Simulation summary

* monoclinic LiAgGa2O4 (#7): r²SCAN bulk modulus K 93 GPa
* tetragonal ScMo3 (#129): r²SCAN bulk modulus K 146 GPa
* rock-salt SrO: r2SCAN+rVV10 bulk modulus K 97 GPa; vs experimental value: bulk modulus = 88 GPa (rocksalt, adiabatic)
* Na2PtCuSn2 (P3m1): r²SCAN bulk modulus K 49 GPa
* trigonal PtAuSn2 (#164): r2SCAN+rVV10 bulk modulus K 118 GPa
* tetragonal KCa2Ni2Os4P6 (#139): r²SCAN bulk modulus K 89 GPa
* hexagonal Cu6Ga2Al (#189): GGA-PBEsol bulk modulus K 141 GPa
* Ni12Sb3As2 (P2/m): r2SCAN+rVV10 bulk modulus K 171 GPa
* hexagonal MgPt2O4(OH)F (#176): r²SCAN bulk modulus K 48 GPa
* perovskite YCrO3: r2SCAN+U bulk modulus K 207 GPa; vs experimental value: bulk modulus = 208 GPa (GdFeO3-type perovskite, isothermal, from high-pressure compression)
* rhombohedral ScHfCuAl3 (#160): r²SCAN bulk modulus K 115 GPa
* orthorhombic AlF3 (#59): r²SCAN bulk modulus K 42 GPa; vs experimental value: AlF3 (R-3c): bulk modulus = 53.06 GPa (powder, 295 K, diamond-anvil X-ray diffraction)